First-principles data

MACE-MPA-0 (machine-learned potential) predicts that Pb₂SnTiO₆ in P4/mmm has a lowest optical phonon frequency at Γ (imaginary shown as negative) of -235.7 cm⁻¹.
PW91 gives CdO in Fm-3m (remark: doubtful) a DOS near EF (about ±0.2 eV) of 0.043 states/eV per atom.
WC predicts that Pb2Sc2Se5 in P3m1 (P3m1 order with 29% unlike pairs) (remark: doubtful: it includes the strain energy of another functional's geometry) has a formation energy of -1.1 eV atom⁻¹.
PBEsol gives Co4GeSi3 in R3 (+1.5% biaxial strain in the (0001) plane, other dimensions held) an E_strain of 7.773 meV/atom and an average in-plane normal stress (+ tensile, − compressive) of 7.225 GPa.
MACE-MPA-0 (machine-learned potential) gives LiCu₇O₄ in C2/m (remark: without LO-TO splitting) a highest-frequency Γ mode without LO–TO splitting of 723 cm⁻¹.
SevenNet-l3i5 (machine-learned potential) gives Ba₂PCl in R3̄m ((101̄0) biaxial strain, ε = +1.5%) an atomic volume of 36 Å3/atom. When unstrained Ba2PCl (R-3m) is measured, the volume is 35.15 Å³/atom (diffraction).
PBE+U gives EuAg₄C₄ in P4₂/n a largest on-site spin moment of 6.740 Bohr magnetons.
SevenNet-l3i5 (machine-learned potential) gives Cu3Co in Fm-3m (remark: not the ground state) an atomic volume of 11 Å3/atom.
PBEsol predicts that Pd3PtAl3Ge in R3 (-0.8% biaxial strain in the (0001) plane) has a DOS near EF (about ±0.2 eV) of 0.227 states/eV per atom, an E_strain of 1.582 meV/atom and an average in-plane normal stress (+ tensile, − compressive) of -2.113 GPa.
PBEsol+D3(BJ)-ATM gives ThO₂ in Fm3̄m (under biaxial strain of +2% in the (001) plane, other dimensions fixed) (remark: without LO-TO splitting) a highest-frequency Γ mode without LO–TO splitting of 450 cm⁻¹. Measurements on unstrained ThO2 (Fm-3m) find a highest zone-centre phonon of 465.7 cm⁻¹ (Raman).
PBE predicts that a 2D form of ZrMo₂O₈ (+0.5% in-plane biaxial strain) has a conduction band minimum below the vacuum level of 5.6 eV.
PBEsol gives Ta3NbO10 in Pm (+2% biaxial strain in the (001) plane) an a of 3.957 angstrom, a unit-cell parameter b of 3.916 angstrom, a lattice parameter c of 12.77 angstrom, a mass per unit volume of 6.679 g/cm^3, an average nearest-neighbor distance of 1.892 angstrom and a minimum first-shell coordination distance d_min of Ta of 1.844 angstrom.
rev-vdW-DF2 gives SnZnS2 in P-6m2 (at 1 GPa) an a of 3.808 angstrom, a lattice parameter c of 16.59 angstrom, a mass per unit volume of 3.955 g/cm^3, an average nearest-neighbor distance of 2.432 angstrom, a minimum first-shell coordination distance d_min of S of 2.234 angstrom and a d_max from S to its first coordination shell of 2.689 angstrom.
PBE gives TaNbO₅ in I4mm an atomic volume of 19 Å3/atom.
PBE predicts that HfSi4C5 in I-4 (on the lattice of GeSi4C5) has a computed minimum vertical band gap of 2.023 eV.
r²SCAN gives B1 YN ((001) biaxial strain, ε = -0.8%) an atomic volume of 14 Å3/atom. Experimentally, unstrained YN (Fm-3m) has a volume of 14.50 Å³/atom (diffraction).